DFT results

crystal; space group; system; lab value; method; remark; result
orthorhombic Lu2YAl3O9; Cmmm; -; -; PBE; -; "density 7.320 g/cm³; mean distance to the nearest neighbour 1.983 Å; lattice constant a 5.217 Å; lattice constant b 15.65 Å; lattice constant c 3.689 Å; mean distance from the Lu site to its 12 nearest neighbours 2.602 Å"
trigonal Ga3PAs2; P3m1; -; -; GFN1-xTB (tight binding); -; volume 23.5 Å³ per atom
rhombohedral CaZnO2; R-3m; -; -; PBEsol; without LO-TO splitting; highest zone-center phonon frequency 533 cm⁻¹
tetragonal YNbO4; P-4m2; under an applied pressure of 3 GPa; YNbO4 (C2/c) at ambient pressure: band gap 4.1 eV (powder, absorption edge and luminescence excitation); HSE06@PBE; -; calculated band gap 3.86 eV